Computed values

We ran DFT-HSE06 on Mo2NaO4 [P-1] and found that its mean atomic volume is 12.2 Å³/atom. We ran DFT-r2SCAN on RhBO3 [Cmcm] and found that its mean atomic volume is 9.5 Å³/atom. We ran r2SCAN+rVV10 on LiCs2As7 [R3m] and found that its mean atomic volume is 31.0 Å³/atom. We ran DFT-r2SCAN on ScYLi2C2 [P-4m2] and found that its mean atomic volume is 13.8 Å³/atom. We ran DFT-r2SCAN on ZnPd6Rh4Si5 [Pm] and found that its mean atomic volume is 13.9 Å³/atom. When lanthanum oxyiodide [Imm2] is calculated with r2SCAN+rVV10, the mean atomic volume is 26.7 Å³/atom. When LaOI (P4/nmm) is measured, the volume is 26.12 Å³/atom (diffraction). We ran r2SCAN+rVV10 on CuPt-ordered Ga2AsP and found that its mean atomic volume is 21.3 Å³/atom. When Sc3B4O [Imm2] is calculated with DFT-r2SCAN, the mean atomic volume is 11.5 Å³/atom. When K2SiS4 [C2/m] is calculated with DFT-r2SCAN, the mean atomic volume is 26.8 Å³/atom. We ran DFT-r2SCAN on Zr2MoC3 [P-3m1] and found that its mean atomic volume is 12.0 Å³/atom. When Lu5Pb3Ge [C2/m] is calculated with DFT-r2SCAN, the mean atomic volume is 26.4 Å³/atom. We ran r2SCAN+rVV10 on ZnBe4Te5 [R3m] and found that its mean atomic volume is 23.5 Å³/atom. When Rb3KLi2Fe2F12 [Pn-3m] is calculated with DFT-r2SCAN, the mean atomic volume is 13.5 Å³/atom. We ran DFT-r2SCAN on D022 titanium trialuminide and found that its mean atomic volume is 15.7 Å³/atom. We ran r2SCAN+rVV10 on TaIn3Se4 [I-43m] and found that its mean atomic volume is 29.4 Å³/atom. When ScBa3N3 [Pnma] is calculated with DFT-r2SCAN, the mean atomic volume is 21.8 Å³/atom.